AgFMoO3 [P2_1/m] / r2SCAN / calculated bandgap energy 2.12 eV
β-copper divanadate / r2SCAN / calculated bandgap energy 1.37 eV [observed: optical gap 1.91 eV (at 0.11 GPa, at room temperature, by optical absorption, on a single crystal)]
Ca3H2Sn [Cmcm] / r2SCAN / calculated bandgap energy 0.39 eV
MoO6V2 [P4_2/mnm] / r2SCAN+U / calculated bandgap energy 0.00 eV
Ag2GeHgS4 [I-42m] / r2SCAN / calculated bandgap energy 0.55 eV
Sr2Zn2O2SeS [P3m1] / r2SCAN / calculated bandgap energy 2.54 eV
Sr12Al14O33 [I-4] / r2SCAN / calculated bandgap energy 1.94 eV
IrO6Sr2Ti [C2/m] / r2SCAN / calculated bandgap energy 0.00 eV
AgO2Y [R-3m] / r2SCAN / calculated bandgap energy 2.86 eV
CoO8P2Sr [C2/m] / r2SCAN+U / calculated bandgap energy 0.78 eV
Bi5O12Y3 [I-43m] / r2SCAN / calculated bandgap energy 3.25 eV
In4SSe5 [C2/m] / r2SCAN+rVV10 / calculated bandgap energy 0.00 eV
NaMnAs [P4/nmm] / r2SCAN / calculated bandgap energy 0.97 eV
Ag6F8Zn [R-3] / r2SCAN / calculated bandgap energy 0.89 eV
AlInO4Zn [Cmcm] / r2SCAN / calculated bandgap energy 2.22 eV
AcN6TmW2 [C2/c] / r2SCAN (remark: 4f levels left out) / calculated bandgap energy 2.59 eV